{"formula": "triclinic Bi3NbO36Ta12", "sg": "P1, no. 1", "xc": "r²SCAN", "bulk modulus B0 [GPa]": 90}
{"formula": "triclinic CuC3N3H4Br", "sg": "P-1, no. 2", "xc": "r2SCAN+D4", "calculated density [g/cm3]": 2.63, "energy above the convex hull of competing phases [meV atom⁻¹]": 233}
{"formula": "tetragonal MnPt4Zn3", "sg": "P4/mmm, no. 123", "xc": "r²SCAN", "bulk modulus B0 [GPa]": 192}
{"formula": "In7GaV8O28", "sg": "C2", "xc": "r2SCAN+U", "theoretical Eg [eV]": 0.7}
{"formula": "tetragonal FK5La4O16Si4", "sg": "I-4, no. 82", "xc": "DD-r2SCANH with spin-orbit coupling", "bandgap difference (lowest direct − fundamental, DD-r2SCANH) [eV]": 0.01}
{"formula": "orthorhombic CoRu5Sc6", "sg": "Immm, no. 71", "xc": "r²SCAN", "shear elastic modulus [GPa]": 57, "elastic modulus [GPa]": 150}
{"formula": "cubic cobalt monogermanide", "xc": "the RPA on formation and cohesion (on r2SCAN's orbitals)", "remark": "from ferromagnetic hcp Co", "compound formation energy from RPA total energies [eV atom⁻¹]": -0.13}
{"formula": "hexagonal Al3CTa5", "sg": "P63/mcm, no. 193", "case": "compare: mixture", "xc": "PBEsol", "volume calculated with the PBEsol functional [Å3/atom]": 15.22, "energy of formation ΔEf (GGA-PBEsol) [eV atom⁻¹]": -0.362}
{"formula": "NaGaO2", "sg": "Pbca", "case": "interstitial Co", "xc": "r²SCAN", "binding energy of a single interstitial Co atom [eV]": -3.96, "ΔV_rel(Co_i) [Å³]": 15.4, "Δμ_tot of the cell upon incorporation of a single Co atom [μB]": 1.17}
{"formula": "In5Sn2Bi5", "sg": "C2/m", "xc": "RPBE", "remark": "relaxed again to a volume 9% larger than its try's", "CO adsorption energy (RPBE) [eV]": 0.00, "COOH adsorption energy (RPBE) [eV]": 0.32, "CO adsorption energy minus COOH adsorption energy using the RPBE functional [eV]": -0.32}
{"formula": "Pt2CdSb", "sg": "Fm-3m", "case": "(111) surface", "xc": "r2SCAN+rVV10", "work function Φ [eV]": 4.8}
{"formula": "Y6GaS4", "sg": "Cmcm", "case": "(001) surface", "xc": "PBEsol", "surface energy σ [J/m^2]": 1.2}
{"formula": "parakeldyshite (Na2O7Si2Zr)", "sg": "P-1, no. 2", "xc": "r²SCAN", "calculated density [g/cm3]": 3.40, "energy above the convex hull of competing phases [meV atom⁻¹]": -8, "cohesive energy [eV atom⁻¹]": 6.09, "experiment": "density = 3.4 g/cm³ (parakeldyshite, synthetic, calculated from X-ray cell)"}
{"formula": "monoclinic Au7Pd5", "sg": "C2/m, no. 12", "case": "(100)-oriented surface", "xc": "RPBE", "surface energy σ [J/m^2]": 0.9}
{"formula": "rhombohedral Co3FeNi3", "sg": "R3m, no. 160", "xc": "r²SCAN", "magnetic moment per atom [μ_B/atom]": 1.5}
{"formula": "orthorhombic CN2Ti4", "sg": "Cmcm, no. 63", "case": "(023)-oriented surface", "xc": "r2SCAN+rVV10", "work function Φ [eV]": 3.7}
{"formula": "Dy3Co3Cu", "sg": "Cmcm", "case": "(011) surface", "xc": "r²SCAN", "work function Φ [eV]": 3.0}
{"formula": "ZrTiN", "sg": "Pmmn", "case": "(010) surface", "xc": "RPA, on RPBE's structures", "CO adsorption energy (RPA) [eV]": -3.59}
{"formula": "triclinic Au7Ba4F32Sc", "sg": "P1, no. 1", "xc": "r²SCAN", "magnetic moment per atom [μ_B/atom]": 0.0}
{"formula": "orthorhombic sodium aluminum dioxide", "sg": "Pna21, no. 33", "xc": "DD-r2SCANH", "bandgap difference (lowest direct − fundamental, DD-r2SCANH) [eV]": 0.06}
{"formula": "triclinic Na2Ni(C3H2O3N3)4·6H2O", "sg": "P-1, no. 2", "xc": "r2SCAN+rVV10", "remark": "the magnetic order is undecided", "maximum magnetic moment on an individual atom [μB]": 1.63, "magnetic polarization J [T]": 0.04, "energy of the lowest non-ferromagnetic order relative to the ferromagnetic state [meV per magnetic atom]": 0.0}
{"formula": "In36TcTe18Se17", "sg": "P3m1", "xc": "r2SCAN+rVV10", "remark": "the magnetic order is undecided", "maximum magnetic moment on an individual atom [μB]": 2.66, "magnetic polarization J [T]": 0.02, "energy of the lowest non-ferromagnetic order relative to the ferromagnetic state [meV per magnetic atom]": 0.0}
{"formula": "GdHfRh2", "sg": "Fm-3m", "xc": "r²SCAN", "calculated density [g/cm3]": 12.04, "energy above the convex hull of competing phases [meV atom⁻¹]": 110, "cohesive energy [eV atom⁻¹]": 6.08, "DOS at the Fermi level [per eV per atom]": 0.69}
{"formula": "tetragonal BaMnP2Ru", "sg": "P4/nmm, no. 129", "xc": "r²SCAN", "bulk modulus B0 [GPa]": 75}
{"formula": "rhombohedral quicksilver", "case": "(10-14)-oriented surface", "xc": "r2SCAN+rVV10", "surface energy σ [J/m^2]": 0.6}
{"formula": "orthorhombic Si4W3Zr2", "sg": "Pnma, no. 62", "case": "(010)-oriented surface", "xc": "r²SCAN", "surface energy σ [J/m^2]": 2.0}
{"formula": "monoclinic Al6Ga16In8MgO48Te", "sg": "C2, no. 5", "case": "no spin", "xc": "r2SCANh", "theoretical Eg [eV]": 2.6}
{"formula": "orthorhombic Ga2SrTe4", "sg": "Cccm, no. 66", "xc": "r²SCAN", "atomic volume [Å3/atom]": 34, "experiment": "volume = 32.54 Å³/atom (diffraction)"}
{"formula": "tetragonal LiSbSc", "sg": "P4/nmm, no. 129", "xc": "r2SCAN+rVV10", "magnetic moment per atom [μ_B/atom]": 0.0}
{"formula": "xenotime-type dysprosium orthoarsenate", "case": "neutral O vacancy", "xc": "r²SCAN", "remark": "4f moments left out", "change in total cell magnetization due to one vacancy [μB]": 0.00}
{"formula": "YNiBN", "sg": "P4/nmm", "case": "(001) surface, no spin", "xc": "r2SCAN+rVV10", "work function Φ [eV]": 2.3}
{"formula": "monoclinic Gd2MoO6", "xc": "r²SCAN", "remark": "the magnetic order is undecided", "magnetic moment per atom [μ_B/atom]": 0.0}